r2SCAN, at 300 K with vibrations predicts that rock-salt SrO has a volume at 300 K with vibrations by r2SCAN of 17.41 Å³ per atom. Measurements on it find a volume of 17.01 Å³/atom (diffraction).
DFT (r2SCAN) gives monoclinic Lu(BF4)F2 (P2_1/m) a density of 4.54 g/cm³, an energy above competing phases of 26 meV/atom and a cohesive energy of 5.67 eV/atom.
DFT-PBE predicts that C15 TiBe2 has a volume of 11.1 Å³/atom.
r2SCAN+rVV10 gives tetragonal RbBr2F (P4/mmm) a volume of 28.8 Å³/atom.
DFT (r2SCAN) gives cubic Zr2ReAl (F-43m) an energy of formation of -0.20 eV/atom.
DFT (r2SCAN) gives Ba2PdTl (P-3m1) a density of 6.58 g/cm³, a cohesive energy of 3.03 eV/atom and a states at Fermi level of 0.84 per eV per atom.
r2SCAN+rVV10, for the best-conducting or the mean polarisation predicts that rhombohedral Li2Ca5Hf10N16 (R-3m) has an energy of the lowest plasmon for the best-conducting or the mean polarisation of 1.71 eV.
r2SCAN+rVV10 gives hexagonal Ba2AsCl (P6_3/mmc) a density of 4.44 g/cm³ and a cohesive energy of 4.14 eV/atom.